DFT results

We ran r²SCAN on Ti2VN3 (I4/mmm) (no spin) and found that its calculated band gap is 0.00 eV.

When I8 Pt1 Sn1 (C2) is calculated with HSE, the calculated band gap is 0.92 eV.

When Rb3AgSnO5 (P-1) is calculated with HSE, the calculated band gap is 1.99 eV.

When Cr1 Cu2 S4 Sn1 (I-42m) is calculated with r²SCAN, the calculated band gap is 0.00 eV.

We ran HSE on Cs1 O6 Te2 (R-3m) and found that its calculated band gap is 1.52 eV. When Cs1 O6 Te2 (R-3m) is measured, the band gap is 1.36 eV (powder, diffuse reflectance).

We ran r²SCAN on Cu1 Mg1 Mn1 Ni3 (R3m) and found that its calculated band gap is 0.00 eV.

When Ba3 Cd2 Cu2 Sb4 (P-3m1) is calculated with HSE, the calculated band gap is 0.64 eV.

When Mg1 Sb1 Sm1 (I4/mmm) is calculated with r²SCAN (remark: 4f levels left out), the calculated band gap is 0.00 eV.

When Bi1 Sc1 Te3 (R3m) is calculated with HSE, the calculated band gap is 1.07 eV.

We ran HSE on β-lithium aluminide and found that its calculated band gap is 0.00 eV. Experiment gives it a band gap of 0 eV (NaTl type, metallic, no gap).

We ran HSE on CdVAsO6 (Cm) and found that its calculated band gap is 3.53 eV.

When AgPbO2Cl (Cmcm) is calculated with HSE, the calculated band gap is 1.72 eV.

When Cu6 S8 W1 Zr1 (F-43m) is calculated with r²SCAN, the calculated band gap is 1.45 eV.

When Ag1 Na3 O1 (Pm-3m) is calculated with HSE, the calculated band gap is 0.47 eV.

When rubidium silver bismuth chloride (Rb2AgBiCl6) (I4/m) is calculated with HSE, the calculated band gap is 3.16 eV.

We ran BEEF-vdW on Yb2ZrS4 (I4/mmm) and found that its calculated band gap is 0.00 eV.